First-principles data

| formula | symmetry | case | method | remark | result | measured |
|---|---|---|---|---|---|---|
| MnS2 | Pa-3 | - | LDA | - | volume 13 Å³ per atom | - |
| Ti2BiNaO6 | P4/mmm, tetragonal | - | r2SCAN | doubtful | mean electron mass 0.73 electron masses | - |
| Cu3Au-type Pt3Mn | - | - | PBE | - | net moment 1.0 μB per atom | saturation moment per atom 1.01 μB |
| Si3GeSn2 | Imm2, orthorhombic | (001) in-plane biaxial strain of +1.5% | PBEsol | - | lattice constant a 4.181 Å; lattice constant b 4.196 Å; lattice constant c 17.30 Å; density 4.314 g/cm³; mean distance to the nearest neighbour 2.512 Å; shortest distance from Ge to its first shell of neighbours 2.464 Å | - |
| AlInZn3O6 | R3m, rhombohedral | (0001) in-plane biaxial strain of +0.5% | PET-OMat-S (machine-learned potential) | - | volume 12 Å³ per atom | - |
| ScTaO4 | Cmmm | - | MACE-MPA-0 (machine-learned potential) | - | lowest optical phonon at the zone centre (negative if imaginary) 16.12 cm⁻¹ | - |
| NbHfGe2O8 | I-4m2, tetragonal | - | r2SCAN | doubtful: it includes the strain energy of another functional's geometry | energy of formation -2.4 eV per atom | - |
| Hf2ZrVO8 | Pmm2 | - | WC | - | net moment 0.1 μB per atom | - |
| ZnMg5S6 | C2/m, monoclinic | - | PBEsol | - | mean distance from the S site to its 6 nearest neighbours 2.577 Å | - |
| MgS | F-43m, cubic | - | GW (G0W0@PBE) | - | calculated smallest direct gap 5.006 eV | - |
| ZnCdO2 | Cm, monoclinic | Cm ordered phase, 50% dissimilar pairs | HSE06+D3(BJ) | - | calculated band gap 1.5 eV | - |
| SnAg3 | P-6m2, hexagonal | - | LDA | - | lattice constant a 3.005 Å; lattice constant c 9.241 Å; density 10.17 g/cm³; mean distance to the nearest neighbour 2.845 Å; shortest distance from Sn to its first shell of neighbours 2.979 Å; longest distance from Sn to its first shell of neighbours 3.005 Å | SnAg3 (Pmmn): density 9.83 g/cm³ (aged filings) |